Computed values

2H-CuGaO₂ (space group P6₃/mmc)
functional: r²SCAN
computed band gap: 1.3 eV
experimental value: CuGaO2 (Pna21): band gap 1.47 eV (powder, diffuse reflectance absorption edge)